Crystal; Space group; System; Method; Remark; Result; experiment
Ba2CoB2O6; No. 166; (0001) biaxial strain, ε = +1.2%; r²SCAN; -; ε⊥ (normal to the (0001) plane) -1.053 %; -
PrRhNiSnSb; No. 129; -; GGA-PBEsol; -; "electronic density of states near the Fermi level (within about 0.2 eV) 2.153 states/eV per atom; near-EF spin polarization 72.76 %; largest atomic spin magnetic moment 1.990 μB"; -
TiTaCu5Pt; No. 25; -; HISS; -; electronic density of states near the Fermi level (within about 0.2 eV) 0.461 states/eV per atom; -
Ba2AcLaO4I2; No. 6; ordered Amm2 structure with 76% unlike-atom pairs; MS0; doubtful: it includes the strain energy of another functional's geometry; E − E(Amm2 order, 53% unlike pairs) -13.39 meV/atom; -
RhPt8; No. 139; -1.5% [001] uniaxial strain; r²SCAN; -; strain averaged over the two transverse directions 0.635 %; -
TaCo2Ga; No. 123; -; PET-OMat-S (machine-learned potential); -; volume 13.4 Å3/atom; TaCo2Ga (Fm-3m): volume 12.99 Å³/atom (diffraction)
CrMn2Co; No. 225; (110) biaxial strain, ε = +1.6%; r²SCAN; -; average in-plane stress (σxx + σyy)/2 (tensile > 0) 0.734 GPa; -
FePt5; No. 12; -; EAM (force field); -; volume 14.3 Å3/atom; -